Computed values

Task: estimate the r²SCAN+D3(BJ) result for C₂H₆Zn in P2₁/c (remark: doubtful).
Answer: unit-cell edge length a 3.844 angstrom and lattice constant c 7.412 angstrom
In the lab, it shows a = 7.457 Å (single crystal, 150 K, single-crystal X-ray diffraction, on the paper's own axes).

Q: What does r2SCAN give for PtIn₂GeO₆ in R3?
A: The unit-cell edge length a is 5.379 angstrom, the lattice constant c is 14.21 angstrom, the D_calc is 8.298 g/cm3, the average nearest-neighbour interatomic distance is 2.000 angstrom, the shortest Ge nearest-neighbour distance is 1.905 angstrom and the longest Ge–X distance (X = first-shell neighbor) is 1.978 angstrom.

Q: What does r2SCAN give for In₂Ga₂SeTe₃ in R3m (biaxial ε∥ = -2.4%, (0001) plane)?
A: The unit-cell edge length a is 4.129 angstrom, the lattice constant c is 42.38 angstrom, the D_calc is 6.615 g/cm3, the average nearest-neighbour interatomic distance is 2.926 angstrom, the shortest In nearest-neighbour distance is 2.823 angstrom and the longest In–X distance (X = first-shell neighbor) is 3.078 angstrom.

Q: What does PBEsol give for SiO2 in P212121 (+1% biaxial strain in the (001) plane)?
A: The unit-cell edge length a is 7.105 angstrom, the cell parameter along the b axis is 7.206 angstrom, the lattice constant c is 7.147 angstrom, the D_calc is 2.181 g/cm3, the average nearest-neighbour interatomic distance is 1.620 angstrom and the shortest O nearest-neighbour distance is 1.619 angstrom.
In experiments on SiO2 (P212121), a = 7.09, b = 7.22, c = 7.3 Å (diffraction, on the paper's own axes). In experiments on unstrained SiO2 (β-tridymite, P212121), the density is 2.239 g/cm³ (428 K).